Calculated properties

Within r²SCAN, CoPd2Cu (R-3m) is found to have an average interband contribution to Im(ε) in the 800–2500 nm range of 37.
Within r²SCAN, BiCu4P10 (R3m) is found to have a second-order elastic constant C11 of 151 GPa, a second-order elastic constant C12 of 52.0 GPa, a second-order elastic constant C13 of 45.0 GPa, a second-order elastic constant C33 of 198 GPa, a second-order elastic constant C44 of 54.8 GPa and a second-order elastic constant C14 of 18.4 GPa.
Ra2OAtF (C2/m) was studied in r2SCAN+rVV10, where its dNN(Ra–O) equals 2.62 angstrom, its dNN(Ra–F) equals 2.66 angstrom and its dNN(Ra–At) equals 3.83 angstrom.
TiReSi (P-62m) was studied in r²SCAN, where its modulus of rigidity equals 143 GPa, its E equals 357 GPa, its Poisson's ratio ν equals 0.25, its density ρ equals 10.2 g/cm^3, its bulk modulus equals 236 GPa and its universal elastic anisotropy (AU) equals 0.08.
RbLi6NpO6 (R-3m) was studied in r2SCAN shifted to the HSE06 gap, where its direct-transition absorption onset at α = 1 × 10⁴ cm⁻¹ equals 3.30 eV, its computed absorption onset relative to the band gap equals 0.13 eV, its direct-transition absorption onset at α = 10 × 10⁴ cm⁻¹ equals 5.69 eV, its absorption coefficient at 589 nm from direct transitions equals 0.00 per μm and its theoretical maximum power conversion efficiency of a 0.5 μm thick solar cell from direct absorption equals 1.5 %.
Within r²SCAN, LaSc3Ga4 (Pmma) is found to have an imaginary part of the interband dielectric function at 0.5 eV of 43, an imaginary part of the interband dielectric function at 0.75 eV of 41, an imaginary part of the interband dielectric function at 1 eV of 33, an imaginary part of the interband dielectric function at 1.25 eV of 30, an imaginary part of the interband dielectric function at 1.5 eV of 27 and an imaginary part of the interband dielectric function at 2 eV of 25.
Within r²SCAN, Sr3GaSn2 (Pnma) is found to have a mean Bader basin volume V_Bader of Sr of 23.3 Å^3, a mean Bader basin volume V_Bader of Ga of 31.3 Å^3 and a mean Bader basin volume V_Bader of Sn of 51.6 Å^3.
Within r²SCAN, YbSb2S4 (Pnma) is found to have a computed band gap with SOC of 0.00 eV.
Within r²SCAN, Zn2Au9Ca3 (Immm) is found to have an absorption cross section per unit volume of a small sphere in water from 400 to 700 nm of 28 μm²/μm³ and an absorption cross section per unit volume of a small sphere in water from 700 to 1350 nm of 4.3 μm²/μm³.
GaSi3C3N (Pm) was studied in r²SCAN, where its second-order elastic constant C46 equals -0.9 GPa.
CuZr2P (Amm2) was studied in r²SCAN, where its occupation n_4d per Zr atom equals 3.2, its barycentre of the filled part of the Zr 4d band referenced to the Fermi energy equals -2.08 eV, its occupation n_3d per Cu atom equals 9.6, its barycentre of the filled part of the Cu 3d band referenced to the Fermi energy equals -3.78 eV, its occupation n_3p per P atom equals 3.9 and its barycentre of the filled part of the P 3p band referenced to the Fermi energy equals -4.34 eV.
Within r²SCAN, Mg2Bi3Sb3O14 (R-3m) is found to have a ∂Eg/∂p of 14.4 meV/GPa, a computed volume deformation potential of the band gap aV of -2.37 eV, a computed aV (lowest direct gap) of -2.80 eV and a bulk modulus of 165 GPa.
Within r²SCAN, Al2GaIr2CoTi3 (Amm2) is found to have an occupation n_4s per Ga atom of 1.2, a barycentre of the filled part of the Ga 4s band referenced to the Fermi energy of -7.05 eV, an occupation n_4p per Ga atom of 2.5, a barycentre of the filled part of the Ga 4p band referenced to the Fermi energy of -3.28 eV, an occupation n_3p per Al atom of 2.4 and a barycentre of the filled part of the Al 3p band referenced to the Fermi energy of -3.25 eV.
Within r²SCAN, Fe2MgSr4O6S2 (P-4m2) is found to have a cell volume per atom of 16.1 Å³/atom.
OsThSi3 (I4mm) was studied in r²SCAN, where its incompressibility equals 141 GPa.
IrAgRb2Cl6 (Fm-3m) was studied in r2SCAN+rVV10, where its mean Bader basin volume V_Bader of Rb equals 27.2 Å^3, its mean Bader basin volume V_Bader of Ag equals 17.3 Å^3, its mean Bader basin volume V_Bader of Ir equals 14.9 Å^3 and its mean Bader basin volume V_Bader of Cl equals 27.2 Å^3.
VKFr2F6 (R-3m) was studied in HSE06, where its computed smallest direct band-gap energy Eg,dir equals 3.71 eV and its computed band gap with SOC equals 3.69 eV.
Ag2YSr (P4/mmm) was studied in r²SCAN, where its formation energy from the elements equals -0.27 eV atom⁻¹.
Within r²SCAN, MoHoO4F (P2_1/c) is found to have an incompressibility of 96 GPa.
Within r²SCAN, the 193Ir Mössbauer effect in CuIr3Rh2 (C2/c) is found to have a mean IS (vs. metallic Ir) of 0.47 mm/s.
Bi2In4S9 (P21/m) was studied in r2SCAN+rVV10 shifted to the HSE06 gap, where its refractive index n for 589 nm light polarised at 6° to the c axis equals 3.08, its refractive index n for 589 nm light polarised nearly normal to the b–c plane equals 3.13 and its index of refraction along b at a wavelength of 589 nm equals 3.19.
InTlRb2Se4 (I-4) was studied in HSE06, where its computed band gap equals 1.63 eV.
Pd3Hf2Sc (Imma) was studied in r²SCAN, where its hyperbolic bandwidth equals 0.00 eV and its average interband contribution to Im(ε) in the 800–2500 nm range equals 36.
Within r²SCAN, Pt2Sr3Si4 (C2/m) is found to have a ρλ along the worst axis of 257 ×10⁻¹⁶ Ω m².
Ti2ZrScN4 (P2/m) was studied in r²SCAN, where its N(EF) equals 0.37 per eV per atom.
Within HSE06, MnMg3N3 (P6_3/mmc) is found to have a computed smallest direct band-gap energy Eg,dir of 1.66 eV.
Within r²SCAN, Y4Ru2In5 (P2/m) is found to have an orbital-resolved DOS at EF for Y 4d (eV⁻¹ per Y atom) of 0.55, an orbital-resolved DOS at EF for Ru 4d (eV⁻¹ per Ru atom) of 0.94, an orbital-resolved DOS at EF for In 5s (eV⁻¹ per In atom) of 0.049 and an orbital-resolved DOS at EF for In 5p (eV⁻¹ per In atom) of 0.48.
CrTi5(PO4)6 (P1) was studied in r2SCAN+U, where its second-order elastic constant C24 equals -7.2 GPa, its second-order elastic constant C25 equals -1.9 GPa, its second-order elastic constant C26 equals -20.2 GPa, its second-order elastic constant C34 equals -9.6 GPa, its second-order elastic constant C35 equals -18.8 GPa and its second-order elastic constant C36 equals -3.6 GPa.
Within r2SCAN+rVV10, C12H8Cl2CoN4 (Fdd2) is found to have a zz component of the Co electric-field-gradient tensor in its principal axis system of 11.4 ×10²¹ V/m², a ηQ(Co) of 0.88, a magnitude of the Co quadrupole coupling constant of 115 MHz, a highest nuclear quadrupole resonance frequency of cobalt of 22.6 MHz, a zz component of the Cl electric-field-gradient tensor in its principal axis system of -7.16 ×10²¹ V/m² and a ηQ(Cl) of 0.34.
Within r²SCAN, T′-phase CuPr2O4 is found to have a modulus of rigidity of 66.5 GPa, an E of 173 GPa, a Poisson's ratio ν of 0.30, a density ρ of 6.92 g/cm^3, a bulk modulus of 144 GPa and a universal elastic anisotropy (AU) of 0.96. In the lab, it shows a bulk modulus of 160 GPa (powder, 300 K, X-ray diffraction under pressure).
ZnKRb2Cl5 (I4/mcm) was studied in HSE06, where its computed band gap equals 5.75 eV.
Within r²SCAN, ordered Mg3In0.75Ga0.25 (P4/mmm) is found to have a CIE 1976 lightness of 92, a CIELAB a* (+ red, − green) of 2, a color parameter b* of 0.00 and a metric chroma C*ab of 2.